| Formula | Symmetry | Case | Method | Volume [Å³/atom] | experiment |
|---|---|---|---|---|---|
| Li2TiF6 | P4_2/mnm, #136 | external pressure of 9 GPa | PET-OMat-S (machine-learned potential) | 9.8 | Li2TiF6 (P42/mnm) at ambient pressure: volume = 10.64 Å³/atom (diffraction) |